First-principles data

Calculations on double perovskite La2NaO6Ta with r2SCAN yield a crystallographic density Dx of 6.91 g/cm3, a signed distance to the hull of all other phases (positive above) of -5 meV atom⁻¹ and an atomisation energy per atom of 6.75 eV/atom.
With r2SCAN+rVV10, we obtain for Ca2Be3SnAs4 [R-3m] a magnetic moment per atom of 0.0 μ_B/atom.
Calculations on trigonal GaMoTe3 [P3] with r2SCAN+D4 yield a calculated bandgap of 1.1 eV.
Calculations on monoclinic Al3ClS4 [C2] with HSE06 yield a calculated smallest direct band-gap energy Eg,dir of 3.39 eV.
With r2SCAN+rVV10, we obtain for delta-bismuth triborate a calculated bandgap of 4.5 eV. In the lab, BiB3O6 (C2) shows a band gap of 4.55 eV (single crystal).
With r2SCAN, we obtain for the (01-11) surface of Ni2AlSi3 [P-3m1] (no spin) a surface formation energy of 1.5 J/m².
With r2SCAN, we obtain for tetragonal AlSi2Ta2 [P4/mbm] a crystallographic density Dx of 9.89 g/cm3, an atomisation energy per atom of 6.14 eV/atom and a Fermi-level density of states of 0.42 per eV per atom.
Calculations on rhombohedral AlFeLa2O6 [R-3] (ion: O, by: vacancy, directions: 3) with r2SCAN+U (on a learned potential's structures, which DFT didn't relax again where its forces were small, with any size correction from that potential's own relaxations) yield an oxygen vacancy migration energy for three-dimensional diffusion of 0.66 eV.
With HSE06, we obtain for rhombohedral AlBeGaO4 [R-3] a calculated bandgap of 5.7 eV.
Calculations on the (111) surface of Rb2NaCrF6 [Fm-3m] with r2SCAN+U yield a surface formation energy of 0.5 J/m².
Calculations on MoAu2B4 [P-3m1] with r2SCAN yield a V/N of 11 A^3/atom.
With r2SCAN, we obtain for orthorhombic F32Mg10RuZn5 [Pmmm] a crystallographic density Dx of 3.95 g/cm3, a signed distance to the hull of all other phases (positive above) of 29 meV atom⁻¹ and an atomisation energy per atom of 4.51 eV/atom.
With HSE06, we obtain for rhombohedral BiNiO6SrTa [R3] a calculated smallest direct band-gap energy Eg,dir of 4.13 eV and a crystallographic density Dx of 8.22 g/cm3.
Calculations on Rb2Mg7Mo12O32 [R-3m] with HSE06 yield a calculated bandgap of 2.8 eV.
With r2SCAN, we obtain for orthorhombic Ge2TeY3 [Pmmn] a shear modulus G of 39 GPa and a Young's modulus E of 98 GPa.
Calculations on rhombohedral O12Sc2Sr3Te2 [R-3] (ion: Cu, by: interstitial, directions: 1) with r2SCAN (on a learned potential's structures, which DFT didn't relax again where its forces were small, with any size correction from that potential's own relaxations) yield a lowest energy barrier for long-range migration of interstitial Cu of 3.68 eV.